Computed values

Pd$_2$CuSi$_4$ [R-3m] by DFT (r2SCAN) → crystal density 6.09 g/cc, E$_{hull}$ (compound itself excluded from the hull) 170 meV atom⁻¹, atomization energy per atom 4.53 eV atom⁻¹, D(E$_F$) 0.31 per eV per atom
CaF2-type cobalt disilicide by DFT (r2SCAN) → cell volume per atom 13 A^3/atom [experiment: volume 12.87 Å³/atom (diffraction)]